DFT results

Formula & Symmetry & System & Theory & Theoretical energy band gap [eV] & expt. \\
\hline
ordered Ga$_{0.5}$Al$_{0.5}$N & R3m, No. 160 & R3m ordered phase, 50% dissimilar pairs & HSE06@PBE & 3.79 & - \\
ordered Na$_2$S$_{0.5}$Se$_{0.5}$ & P4/mmm, No. 123 & - & GW (G0W0@PBE) & 3.91 & - \\
Ba2SnTiO6 & Amm2 & +0.5% uniaxial strain along [001] & HSE06+D3(BJ) & 3.91 & - \\
zinc-blende SnC & - & - & DFT-PBE & 0.62 & - \\
NbAu & P4/nmm & on the lattice of NbW & DFT-PBEsol & 0.00 & - \\
Hf$_2$ZrSe$_6$ & P-3m1, No. 164 & - & HSE06@PBE & 0.92 & - \\
HfSSe & P3m1 & +1% biaxial strain in the (0001) plane & DFT-HSE06 & 1.38 & - \\
Pb2SnNb3O9 & P-3m1 & +1.6% biaxial strain in the (0001) plane, other dimensions held & DFT-r2SCAN & 0.00 & - \\
ordered Sn$_{0.25}$Ge$_{0.625}$Si$_{0.125}$ & I-42m, No. 121 & +2% (001) biaxial strain & DFT-PBE & 0.00 & - \\
MoSb & P-6m2, No. 187 & - & DFT-PBEsol & 0.00 & - \\
ZrCu$_2$Hg & Fm-3m, No. 225 & - & SCAN & 0.00 & - \\
RuBC & P6$_3$mc, No. 186 & - & DFT-PBE & 0.00 & - \\
ordered Ba$_{0.75}$Sr$_{0.25}$Te & Pm-3m, No. 221 & uniaxially strained by +2% along [110] & DFT-PBE & 1.53 & - \\
rock-salt InN & - & - & DFT (LDA) & 0.00 & InN (phase not stated): band gap = 0.7 eV (typical value) \\
ordered Cd$_{0.5}$Hg$_{0.5}$S & P-4m2, No. 115 & [110]–[001] shear strain: +4.5% & HSE06@PBE & 1.10 & - \\
V$_2$MoO$_8$ & - & 2D sheet, uniaxial Δa/a$_0$ = +0.5%, with a the shortest lattice vector & DFT-PBEsol & 1.06 & - \\
InRu & Pm-3m, No. 221 & - & DFT-PBEsol & 0.00 & - \\
h-ScN & P6$_3$/mmc, No. 194 & - & RPBE & 0.44 & ScN (Fm-3m): band gap = 0.9 eV \\
Na6LiAgS4 & C2/m & - & DFT-PBEsol & 2.35 & - \\
Nb$_3$MoN$_4$ & Pmm2, No. 25 & - & optB88-vdW & 0.00 & - \\
ordered LiBr$_{0.5}$I$_{0.5}$ & R3m, No. 160 & - & B3LYP & 5.49 & - \\
ordered Si$_{0.5}$Sn$_{0.5}$ & P-3m1, No. 164 & - & WC & 0.00 & - \\
cubic perovskite SrNbO$_3$ & Pm-3m, No. 221 & -0.5% (001) biaxial strain & DFT-r2SCAN & 0.00 & - \\
M'-type YTaO$_4$ & - & - & DFT-PBEsol & 3.97 & optical gap = 5.1 eV (at an unstated temperature, from absorption and luminescence, on a powder) \\
MoS$_2$ & - & 2D sheet, uniaxially strained in-plane by +0.8%, normal to a shortest lattice vector & GFN1-xTB (tight binding) & 1.19 & - \\
ordered Ga$_{0.5}$In$_{0.5}$P & P3m1, No. 156 & - & revPBE & 0.48 & Ga0.5In0.5P (phase not stated): band gap = 1.8 eV \\
AgLiSO$_4$ & P6$_3$, No. 173 & keeping the KLiSO$_4$ lattice & HSE06@PBE & 4.43 & - \\
Au2In & P63/mmc & at 15 GPa & TPSS & 0.00 & - \\
AuCuSn$_2$ & P-31m, No. 162 & - & DFT-PBEsol & 0.00 & - \\
monoclinic InSe & C2/m, No. 12 & - & GW (G0W0@PBE) & 0.98 & InSe (phase not stated): band gap = 1.23 eV (single crystal, 298 K, indirect) \\
ordered Ge$_{0.5}$Si$_{2.5}$N$_4$ & Pm, No. 6 & uniaxially strained by +2% along [100] & DFT-PBE & 3.89 & - \\
rock-salt LiCl & Fm-3m & - & revPBE+D3(BJ) & 6.97 & band gap = 9.5 eV (NaCl structure, approximate value) \\